DFT results

PBEsol predicts that Tl3B2Ta2NbO12 in Amm2, No. 38 has a formation energy of -2.34 eV/atom. PBE gives VCrB7C in Pm, No. 6 (remark: doubtful: it includes the strain energy of another functional's geometry) a formation energy of -0.23 eV/atom. PET-MAD-S 1.6 (machine-learned potential) gives Tl2SnGeCl6 in P4/mmm, No. 123 a formation energy of -1.05 eV/atom. r2SCAN predicts that Pt2AgNiSi4 in Pm (remark: doubtful: it includes the strain energy of another functional's geometry) has a formation energy of -0.34 eV/atom. r2SCAN predicts that ZnLa2TiO6 in R-3, No. 148 has a formation energy of -3.32 eV/atom. r2SCAN gives Ge2ZrHfO6 in Pmm2 a formation energy of -2.48 eV/atom. MACE-MPA-0 (machine-learned potential) gives TaTi2CN2 in P3m1, No. 156 a formation energy of -0.98 eV/atom. PBEsol predicts that SnGe4Se5 in R3m has a formation energy of -0.28 eV/atom. PBE predicts that Ta3V7C6 in P-62m, No. 189 (remark: doubtful: it includes the strain energy of another functional's geometry) has a formation energy of -0.24 eV/atom. PBE gives TiCu in P-6m2, No. 187 a formation energy of 0.10 eV/atom. When TiCu (P4/nmm) is measured, the formation enthalpy is -22.2 kJ/mol, or -0.115 eV/atom (powder, calorimetry). PET-OMAD-S (machine-learned potential) gives In4Ga2Sb3As3 in Cm, No. 8 a formation energy of -0.13 eV/atom. PBE+D3(BJ) predicts that SbVS4 in P-6m2, No. 187 has a formation energy of -0.40 eV/atom. PBE predicts that WSiC2 in P3m1, No. 156 (P3m1 ordered phase, 25% dissimilar pairs) (remark: doubtful: it includes the strain energy of another functional's geometry) has a formation energy of 0.20 eV/atom. PBEsol gives HfVO4 in P21/c, No. 14 a formation energy of -2.98 eV/atom. PBE+D3(BJ) predicts that In4P3Cl3 in P-1, No. 2 has a formation energy of -0.42 eV/atom. rSCAN predicts that InGa2AlSe6 in Cm, No. 8 (remark: doubtful: it includes the strain energy of another functional's geometry) has a formation energy of -0.67 eV/atom. PET-OMat-S (machine-learned potential) predicts that Cs2LiAgCl4 in P4mm, No. 99 has a formation energy of -1.71 eV/atom. RPBE gives Pb2BiNbO6 in Amm2, No. 38 (remark: doubtful: it relaxed to a cell whose proportions differ from the given one's by over 8%) a formation energy of -1.58 eV/atom. SevenNet-l3i5 (machine-learned potential) gives Pt3NiGeSi3 in Pm, No. 6 a formation energy of -0.59 eV/atom. PBEsol predicts that Ag4AuNiSn2 in P-4m2, No. 115 has a formation energy of -0.03 eV/atom. SevenNet-l3i5 (machine-learned potential) gives LiAg2 in P2/m, No. 10 a formation energy of -0.16 eV/atom. PET-OMAD-S (machine-learned potential) gives AuBiS2 in P-6m2 a formation energy of -0.13 eV/atom. r2SCAN gives NiCd2Al in Pm, No. 6 (remark: doubtful: it includes the strain energy of another functional's geometry) a formation energy of -0.05 eV/atom. LDA predicts that Ge4SeTe3 in C2/m, No. 12 has a formation energy of -0.08 eV/atom.